r2SCAN predicts that Ni₄Sb₃Te₂ in P6̄m2 has a formation energy from the elements of -0.3 eV atom⁻¹.
r2SCAN+rVV10 predicts that ScGaSb₂ in Pmn2₁ has a formation energy from the elements of -0.5 eV atom⁻¹.
r2SCAN predicts that AlB2-type NbB₂ (spin-unpolarized) has a formation energy from the elements of -0.8 eV atom⁻¹. Measurements on NbB2 (P6/mmm) find a formation enthalpy of -251 kJ/mol.
r2SCAN gives NbO(PO₄) in P4₁2₁2 a formation energy from the elements of -2.7 eV atom⁻¹.